Computed values

compound	symmetry	case	functional	result	lab value
MnP-type iron monoarsenide	Pnma	under an applied pressure of 5 GPa	GGA-PBE	lattice parameter a 5.422 Å; unit-cell parameter b 3.228 Å; cell length c 5.985 Å; density 8.292 g/cm³; mean NN distance 2.317 Å; shortest Fe–X distance (X in the first shell) 2.317 Å	FeAs (orthorhombic MnP-type, Pnma): a = 5.439, b = 3.373, c = 6.026 Å (300 K, powder XRD, on the paper's own axes); FeAs (orthorhombic, Pnma) at ambient pressure: density 7.85 g/cm³
W2Mo2S7Se	Pm	-0.5% biaxial strain in the (001) plane	PBE+D3(BJ)	lattice parameter a 5.462 Å; unit-cell parameter b 3.154 Å; cell length c 12.30 Å; density 6.839 g/cm³; mean NN distance 2.409 Å; shortest Se–X distance (X in the first shell) 2.515 Å	-